Calculated properties

According to DFT (r2SCAN), Bi10Ge4O23 (P1) has a volume of 15.3 Å³ per atom.

According to DFT (r2SCAN), zinc germanium dinitride (Pca2_1) has a volume of 11.3 Å³ per atom. As measured, ZnGeN2 (Pna21) has a volume of 11.40 Å³/atom (diffraction).

At the DFT (r2SCAN) level, Cu2InAlSeS3 (P1) shows a volume of 20.5 Å³ per atom.

According to HSE06+D3, K2S4Se (P-4) has a volume of 34.6 Å³ per atom.

According to DFT (r2SCAN), Hf2HgN3Zr2 (P6_3/mmc) has a volume of 14.3 Å³ per atom.

According to DFT (r2SCAN), RhZnAl2 (P63mc) has a volume of 15.0 Å³ per atom.

According to DFT (r2SCAN), TeV7 (Fd-3m) has a volume of 14.0 Å³ per atom.

According to hybrid DFT (HSE06), RhSn12Ge2TaO32 (Fmmm) has a volume of 11.6 Å³ per atom.

At the r2SCAN+rVV10 level, Mg14Se16Sn (I4/mmm) shows a volume of 21.1 Å³ per atom.

According to DFT (r2SCAN), ZnGa2Se2S2 (P-421m) has a volume of 22.4 Å³ per atom.

At the r2SCAN+rVV10 level, Bi6MoNa5Rb12 (P-62m) shows a volume of 41.7 Å³ per atom.

At the DFT (r2SCAN) level, MoPd2 (P6_3/mmc) shows a volume of 15.1 Å³ per atom.

According to HSE06+D3, Cu2NaS4Sb (I-4) has a volume of 20.9 Å³ per atom.

At the DFT (r2SCAN) level, Ge2SbTeZr2 (P4/nmm) shows a volume of 22.3 Å³ per atom.

According to DFT (r2SCAN), La2O6U (P2_12_12_1) has a volume of 16.3 Å³ per atom.

At the r2SCAN+rVV10 level, Ba5Hg3O (P4/mmm) shows a volume of 34.0 Å³ per atom.